Computed values

When ZrGeTe4 (Cmc21) is measured, the volume is 29.04 Å³/atom (150 K, diffraction). Calculations on ZrGeTe4 in Cmc21 with rev-vdW-DF2 yield a volume of 29.6 Å³ per atom. Calculations on tetragonal AlNdGe in I41md with optB88-vdW yield an energy of formation of -0.72 eV per atom.